DFT results

At the evGW0@PBEsol level, SrBi2O6 (P-31m) (+1% uniaxial strain along [11-20]) shows an onset energy of strong light absorption (abs. coeff. 10/μm) of 3.613 eV, a reflectivity at 589 nm of 12.05 %, a refractive index at a wavelength of 589 nm of 2.063, an extinction coefficient at 589 nm of 0.000, a refractive index at a wavelength of 193 nm of 2.057 and an extinction coefficient at 193 nm of 0.580. At the PBEsol level, U2OsC2 (uranium osmium carbide) (I4/mmm) (+2.4% (001) biaxial strain) shows a perpendicular strain ε_⊥ along the (001) normal of -1.218 %. According to r2SCAN, B7NP3As3 (R3m) has a volume of 11.7 Å3/atom. According to r2SCAN, Sn4N5 (tin nitride) (C2/m) has a formation enthalpy of 0.37 eV per atom. At the v2-sregTM level, the Pt-Ag-Au compound PtAg2Au2 (Cm) shows a density of states within about 0.2 eV of the Fermi energy of 0.305 states/eV per atom. According to PET-MAD-S 1.6 (machine-learned potential), ZnTiCl6 (zinc titanium chloride) (R-3) has a formation enthalpy of -1.56 eV per atom. According to OFR2, V2CSb (P63/mmc) has a density of states within about 0.2 eV of the Fermi energy of 0.989 states/eV per atom. According to PBEsol, La3In3Se2S4 (P1) has a K_0 of 24 GPa. According to PBEsol, Na2TlPS4 (I-42m) (remark: doubtful) has a directional harmonic mean hole mass ⟨1/m_h*⟩⁻¹ of 0.738 m₀. According to HSE12, Ta2Nb2Ni5 (Immm) has a density of states within about 0.2 eV of the Fermi energy of 0.528 states/eV per atom. At the vdW-DF-cx level, Ta3NbO10 (Cm) (+0.8% biaxial strain in the (001) plane) (remark: doubtful) shows an electron band mass of 0.42 m₀. According to r2SCAN, TiNb3CN3 (P3m1) (under uniaxial strain of -1.2% in the [11-20] direction) has a density of states within about 0.2 eV of the Fermi energy of 0.414 states/eV per atom, a strain energy of 1.522 meV per atom and a tension-positive uniaxial stress of -3.631 GPa. When PuGa2 (P6/mmm) is measured, the formation enthalpy is -189.9 kJ/mol (solution calorimetry). At the r2SCAN level, the Pu-Ga compound PuGa2 (P6/mmm) shows a formation enthalpy of -0.59 eV per atom. According to PBEsol+DMFT, Ta2TiO6 (tantalum titanium oxide) (C2/m) (ordered C2/m structure with 33% unlike-atom pairs) has a long-time d-shell moment in the paramagnet (maximum over sites) of 0.403 Bohr magnetons, a highest instantaneous on-site magnetic moment of the d electrons of 1.281 Bohr magnetons and an effective mass enhancement of 1.524. At the PBEsol level, the Ni-Li compound Ni3Li (I4/mmm) shows a computed electronic band gap of 0.00 eV. According to rev-vdW-DF2, Mo2V2STe7 (P3m1) (-0.5% uniaxial strain along [0001]) has an average transverse strain of 0.053 %. According to LAK, BaNa6As (barium sodium arsenide) (R-3m) has a computed electronic band gap of 0.00 eV. At the SevenNet-l3i5 (machine-learned potential) level, CaInSbSe (R3m) shows a formation enthalpy of -0.86 eV per atom. According to r2SCAN, CsCrS2O8 (P-3) has a volume of 14.9 Å3/atom. According to SCAN, Na4TeO5 (I4) (-0.5% (110) biaxial strain) has an electron band mass of 0.49 m₀. At the SevenNet-l3i5 (machine-learned potential) level, Ba2TaNbO7 (Amm2) shows a min. optical phonon freq. at Γ (imag. as negative) of -50.85 cm^-1. According to LDA, Al5Te6 (aluminum telluride) (C2/m) has a density of states within about 0.4 eV of the Fermi energy of 0.275 states/eV per atom. According to PBEsol, the W-Mo compound WMo7 (Fm-3m) (remark: without LO-TO splitting) has a maximum zone-center phonon frequency (no LO-TO splitting) of 285 cm^-1. At the rVV10 level, TiHfTaSe6 (titanium hafnium tantalum selenide) (P3m1) (remark: without LO-TO splitting) shows a maximum zone-center phonon frequency (no LO-TO splitting) of 279 cm^-1. At the PBEsol level, the Cr-Cu compound CrCu3 (Pmmn) (remark: not the ground state) shows a net magnetization of 0.85 μ_B/atom. At the LDA level, Hf5ZrSe8 (hafnium zirconium selenide) (P1) shows a computed electronic band gap of 0.00 eV. According to AM05, chalcopyrite CdSiAs2 (I-42d) has a volume of 23.9 Å3/atom. According to WC, Cs2CAs2 (I4/mmm) has an electron band mass of 0.85 m₀. At the PBEsol+D3 level, Rb2CaF2I2 (I4/mmm) shows a directional harmonic mean hole mass ⟨1/m_h*⟩⁻¹ of 0.886 m₀, an isotropic shear modulus μ (Hill approximation) of 15.55 GPa, a Young's modulus E in the Hill approximation of 38.54 GPa, a second-order elastic constant C11 of 52.06 GPa and a second-order elastic constant C12 of 28.69 GPa. At the SevenNet-0 (machine-learned potential) level, CaCoCuSi2 (calcium cobalt copper silicide) (I-4m2) shows a formation enthalpy of -0.51 eV per atom. At the PBEsol+DMFT level, Pd3Sb (palladium antimonide) (Pm-3m) shows a long-time d-shell moment in the paramagnet (maximum over sites) of 0.030 Bohr magnetons, a highest instantaneous on-site magnetic moment of the d electrons of 0.681 Bohr magnetons and an effective mass enhancement of 1.044. At the r2SCAN+rVV10 level, V2Sn2S7Se (P3m1) (at 1 gigapascals) (remark: doubtful: the average over energy may be far from the value at the Fermi level itself, and can even change the other way) shows a density of states within about 0.4 eV of the Fermi energy of 0.384 states/eV per atom.